DFT results

Cd6Te4SSe (Cm) was studied in r2SCAN meta-GGA, where its electron effective mass equals 0.10 electron masses.

BeCdGe2P4 (#82) was studied in DFT (PBEsol) (remark: doubtful), where its static dielectric constant equals 14.

InAlPAs (R3m) (+1% biaxial strain in the (0001) plane) was studied in MS2, where its volume equals 25 Å³ per atom.

HgZn3S4 (#215) was studied in PET-OMAD-S (machine-learned potential) (remark: without LO-TO splitting), where its highest zone-center phonon equals 313 cm⁻¹.

Ca2RhSi (Amm2) was studied in LAK, where its volume equals 25 Å³ per atom.

Within WC, WMoGe2Si2 (#8) (remark: doubtful: it includes the strain energy of another functional's geometry) is found to have a formation energy of -0.3 eV per atom.

Within DFT (PBEsol), ZrFeRhGa (#216) (+1.5% biaxial strain parallel to (001), zero out-of-plane strain) is found to have a lowest optical phonon at the zone centre (negative if imaginary) of 177.7 cm⁻¹.

Within DFT-LDA, Be4Te3O (#215) is found to have a shear modulus (Hill average) of 52.67 GPa, a Young's modulus (Hill average) of 130.2 GPa, an elastic constant C11 of 132.6 GPa, an elastic constant C12 of 57.03 GPa, an elastic constant C44 of 65.82 GPa and a Poisson's ratio (Hill average) of 0.236.

Within N12-SX, W2Mo2Se5Te3 (P3m1) is found to have a theoretical band gap of 0.8 eV.

KCuH2 (C2/m) (+3% uniaxial strain along [001], other dimensions held) was studied in HSE06 hybrid DFT, where its theoretical band gap equals 2.2 eV.

ZnAgCu (#107) was studied in r2SCAN meta-GGA, where its volume equals 14 Å³ per atom.

HfZrInGa (#99) was studied in AM05+SOC (remark: doubtful: it includes the strain energy of another functional's geometry), where its formation energy equals -0.4 eV per atom.

Within rev-vdW-DF2, Ti2NbAl5 (#25) is found to have a theoretical band gap of 0.0 eV.

Within r2SCAN+SOC, AlIn3P2Sb2 (#8) is found to have a theoretical band gap of 0.5 eV.

Within SevenNet-0+D3(BJ) (machine-learned potential), Ca2ZnH3O3F3 (#8) is found to have a formation energy of -2.4 eV per atom.

Within rev-vdW-DF2, Janus SnSSe (#156) (under uniaxial strain of +3% in the [11-20] direction) is found to have a theoretical band gap of 0.5 eV. Experiment gives SnSSe (alloy, P-3m1) a band gap of 1.59 eV (nanostructure, diffuse reflectance).

KAgF2 (#194) ((11-20)-plane biaxial strain: -3%) was studied in HSE06 hybrid DFT, where its theoretical band gap equals 3.6 eV.

ScIn2N3 (#164) was studied in DFT (PBEsol) (remark: doubtful), where its static dielectric constant equals 40.

Within PBEsol+D3, Zn3CdSTe3 (#8) is found to have a volume of 27 Å³ per atom.

TaNi2Al (Fm-3m) (+1% biaxial strain in the (001) plane) was studied in HSE06 hybrid DFT, where its density of states within about 0.2 eV of the Fermi level equals 0.365 states/eV per atom, its mean Fermi velocity equals 5.244 10⁵ m/s, its energy relative to the unstrained cell equals 1.268 meV/atom and its mean in-plane stress, positive in tension equals 1.716 GPa.

RuCo4Al5 (#123) was studied in DFT (PBEsol), where its phonon-limited resistivity at 300 K equals 7 μΩ cm.

Within DFT (PBEsol), La2GaAl2Ge (#187) ((0001)-plane biaxial strain: -0.5%) (remark: without LO-TO splitting) is found to have a highest zone-center phonon of 356 cm⁻¹.

Within r2SCAN meta-GGA, Sc2O2S (#164) is found to have a bulk modulus of 150 GPa.

spinel MgSc2Se4 (Fd-3m) was studied in HSE06 hybrid DFT (remark: without LO-TO splitting), where its highest zone-center phonon equals 302 cm⁻¹.

Within r2SCAN meta-GGA, TaNb5As2P4 (#1) is found to have a highest zone-centre vibration of the computed cell of 390.7 cm⁻¹ and an energy of mixing from Nb3AsP2 and Ta3AsP2 in the Fdd2 structure of -0.852 meV/atom.

Within r2SCAN meta-GGA, Rb2NaInF6 (#87) (remark: doubtful; without LO-TO splitting) is found to have a highest zone-center phonon of 514 cm⁻¹.

Within SevenNet-0 (machine-learned potential), BaSrZnMoO6 (F-43m) (remark: without LO-TO splitting) is found to have a highest zone-center phonon of 774 cm⁻¹.

Within r2SCAN meta-GGA, Y2ScZrP4 (#10) is found to have a formation energy of -1.8 eV per atom.

BaMnP (#129) was studied in HSE06 hybrid DFT (remark: doubtful: it relaxed to a cell whose proportions differ from the given one's by over 8%; without LO-TO splitting), where its highest zone-center phonon equals 259 cm⁻¹.

Within r2SCAN+rVV10, Pd5Pt (#65) is found to have a density of states within about 0.2 eV of the Fermi level of 1.911 states/eV per atom.

Mn4GaC (I422) was studied in DFT-LDA (remark: not the ground state; doubtful; without LO-TO splitting), where its highest zone-center phonon equals 552 cm⁻¹.

AgInSeTe (#9) was studied in DFT (PBEsol), where its volume equals 30 Å³ per atom.